ordered InP0.5Sb0.5 (R3m, #160) by DFT-PBE -> volume per atom 31.1 Å3/atom
vanadium aluminum carbide MAX phase (P6_3/mmc, #194), at 9 GPa by DFT-PBEsol -> volume per atom 11.2 Å3/atom
gamma-CuTi-type ZrAg, [110] axis strained uniaxially by +1.2% by PET-MAD-S 1.6 (machine-learned potential) -> volume per atom 20.2 Å3/atom; vs experiment: unstrained ZrAg (P4/nmm): volume 19.85 Å³/atom (diffraction)
spinel magnesium orthogermanate, under biaxial strain of +1.5% in the (001) plane by rigid-ion Morse (force field) -> volume per atom 10.5 Å3/atom; vs experiment: unstrained Mg2GeO4 (Fd-3m): volume 10.01 Å³/atom (diffraction)
Sr3NBi (Pm-3m) by WC -> volume per atom 27.8 Å3/atom
zincblende zinc oxide by optB88-vdW -> volume per atom 12.2 Å3/atom; vs experiment: ZnO (P63mc): volume 11.90 Å³/atom (298 K, diffraction)
zincblende aluminum phosphide (F-43m, #216), under biaxial strain of +2% in the (001) plane by RPBE -> volume per atom 21.8 Å3/atom
Mg1 O3 Zn2 (P3m1, #156), [0001] axis strained uniaxially by +1.5% by SevenNet-0 (machine-learned potential) -> volume per atom 12.5 Å3/atom
Ge1 Hf2 (I4/mcm, #140), under biaxial strain of -1.2% in the (001) plane by PET-OMAD-S (machine-learned potential) -> volume per atom 18.6 Å3/atom
Cd1 Sn1 Te3 Zn1 (P3m1, #156) by PET-OMAD-S (machine-learned potential) -> volume per atom 34.9 Å3/atom
Rb6 Se2 Te1 (Immm, #71) by DFT (LDA) -> volume per atom 41.8 Å3/atom
alpha-gallium nitride, under biaxial strain of -1.5% in the (0001) plane by GFN1-xTB (tight binding) -> volume per atom 12.7 Å3/atom; vs experiment: unstrained GaN (P63mc): volume 11.52 Å³/atom (diffraction)
cubic zinc selenide, [001] axis strained uniaxially by +2% by Stillinger-Weber (force field) -> volume per atom 22.9 Å3/atom; vs experiment: unstrained ZnSe (F-43m): volume 22.55 Å³/atom (diffraction)
BeTe (F-43m), at 1 GPa by GFN1-xTB (tight binding) -> volume per atom 21.2 Å3/atom
rock-salt CaS (Fm-3m), at 1 GPa by DFT-PBE -> volume per atom 22.9 Å3/atom; vs experiment: CaS (Fm-3m) at ambient pressure: volume 23.03 Å³/atom (diffraction)
Zr (zirconium) (Fm-3m, #225) by DFT-r2SCAN -> volume per atom 23.3 Å3/atom; vs experiment: Zr (Im-3m): volume 23.72 Å³/atom (diffraction)
NaZnSb (sodium zinc antimonide) (P4/nmm, #129), under biaxial strain of +2% in the (001) plane by PET-OMAD-S (machine-learned potential) -> volume per atom 24.4 Å3/atom; vs experiment: unstrained NaZnSb (P4/nmm): volume 24.61 Å³/atom (diffraction)
hexagonal lithium phosphide (P6_3/mmc, #194) by PET-OMat-S (machine-learned potential) -> volume per atom 14.6 Å3/atom; vs experiment: volume 14.63 Å³/atom (167 K, diffraction)
beta-brass (CuZn) (Pm-3m), at 8 GPa by PBE+D3 -> volume per atom 11.8 Å3/atom; vs experiment: CuZn (Pm-3m) at ambient pressure: volume 12.77 Å³/atom (diffraction)
GaAlO3 (R3m), +0.5% biaxial strain in the (0001) plane by DFT (LDA) (remark: doubtful: it relaxed to a cell whose proportions differ from the given one's by over 8%) -> volume per atom 9.6 Å3/atom
Al1 C1 Nb1 O1 (P3m1, #156) by DFT-PBEsol -> volume per atom 12.4 Å3/atom
calcium carbide-I (I4/mmm, #139) by PW91 -> volume per atom 16.1 Å3/atom; vs experiment: CaC2 (P-1): volume 16.32 Å³/atom (diffraction)
LiZnPS4 (lithium zinc thiophosphate) (I-4, #82) by DFT (LDA) -> volume per atom 19.8 Å3/atom; vs experiment: volume 20.96 Å³/atom (diffraction)
CsCl-type ZnY by AM05 -> volume per atom 22.0 Å3/atom; vs experiment: volume 22.56 Å³/atom (diffraction)